Crystal	Symmetry	System	Method	Remark	Result	lab value
Zr$_{2}$SSe$_{3}$	#164	-	r²SCAN+D3(BJ)	-	calculated bandgap energy 0.15 eV	-
Pb$_{3}$SSe$_{2}$	#164	-	GLLB-SC	-	calculated bandgap energy 0.83 eV	-
CaCl2-type calcium bromide	#58	+2.4% isotropic strain within the (100) plane	PBE+D3(BJ)	-	calculated bandgap energy 4.45 eV	-
MgZnO$_{2}$	#156	-	PBE+D3	-	mean electronic dielectric constant ε$_{∞}$ 3.728	-
InBi (indium bismuthide)	#216	+3% isotropic strain within the (110) plane	DFT-LDA	-	average volume per atom 38.0 A^3/atom	unstrained InBi (P4/nmm): volume = 29.88 Å³/atom (diffraction)
ScInN2	R-3m	-	DFT (PBE)	-	average volume per atom 12.4 A^3/atom	-
SnGe$_{3}$Se$_{4}$	#12	(001)-plane biaxial strain: +1%, cell clamped out of plane	DFT (r2SCAN)	-	mean NN distance 2.749 Å; shortest Sn–neighbor distance in the first coordination shell 2.961 Å; longest Sn–neighbour distance in the first coordination sphere 2.974 Å	-
tetragonal germania	-	-	DFT (PBE)	-	conduction-band effective mass 0.21 m₀	-
GeSi3O8	Fmm2	at 3 GPa	DFT (PBEsol)	-	conduction-band effective mass 0.63 m₀	-
In4PAs3	R3m	-1.2% uniaxial strain along [11-20]	DFT (r2SCAN)	-	average volume per atom 27.6 A^3/atom	-
h-BN	P63/mmc	-1.2% biaxial strain in the (0001) plane	vdW-DF-cx	doubtful	hole effective mass m$_{h}$* harmonically averaged over directions 0.882 m₀	-
Ta$_{2}$Mo$_{4}$Co$_{7}$	#160	-	DFT (PBEsol)	-	crystal density 11.78 g/cm³; mean NN distance 2.455 Å; a-axis length 4.728 Å; c-axis lattice parameter 25.31 Å; mean distance between the Ta site and its first-shell neighbors 2.792 Å	-
Hf$_{2}$TiVO$_{8}$	#3	ε_[010] = +2.4%, uniaxial	MACE-MPA-0 (machine-learned potential)	-	strain energy 3.488 meV/atom; uniaxial stress (+ tensile, − compressive) 3.641 GPa	-
6H-zinc sulphide	-	ε_[0001] = -3%, uniaxial	DFT-LDA	-	strain energy 7.167 meV/atom; uniaxial stress (+ tensile, − compressive) -4.030 GPa	-
Na$_{6}$PtV$_{2}$F$_{18}$	#1	-	DFT (r2SCAN)	-	net magnetization 0.07 Bohr magnetons per atom	-
LiOH (lithium hydroxide)	#129	-	MACE-MPA-0+D3(BJ) (machine-learned potential)	-	G$_{Hill}$ 11.79 GPa; Young's modulus E in the Hill approximation 31.44 GPa; energy per atom referenced to the Cmcm structure -53.10 meV/atom	-
Ti$_{6}$NbN$_{7}$	#166	-	DFT (PBE)	-	enthalpy of formation -1.61 eV per atom	-
Nb$_{4}$IrCu$_{3}$	#123	-	DFT (PBEsol)	-	enthalpy of formation -0.09 eV per atom	-
MnCl2	C2/m	-2.4% biaxial strain in the (001) plane	hybrid DFT (HSE06)	-	calculated bandgap energy 4.80 eV	-
GeSi5	Pmma	-1.6% uniaxial strain along [010]	DFT (PBE)	-	hole effective mass m$_{h}$* harmonically averaged over directions 0.199 m₀; strain energy 2.596 meV/atom; uniaxial stress (+ tensile, − compressive) -2.525 GPa	-
CsCl-type cobalt monosilicide	#221	-	WC	-	net magnetization 0.23 Bohr magnetons per atom	-
Hf2AgCd	P4mm	+3% biaxial strain in the (001) plane	PET-OMAD-S (machine-learned potential)	-	average volume per atom 20.2 A^3/atom	-
Co3Pd5Ni2	P3m1	+3% uniaxial strain along [11-20], other dimensions held	DFT (PBE)	-	net magnetization 0.84 Bohr magnetons per atom	-
AlCu	R-3m	-	DFT (PBEsol)	-	DOS near E$_{F}$ (about ±0.2 eV) 0.343 states/eV per atom	-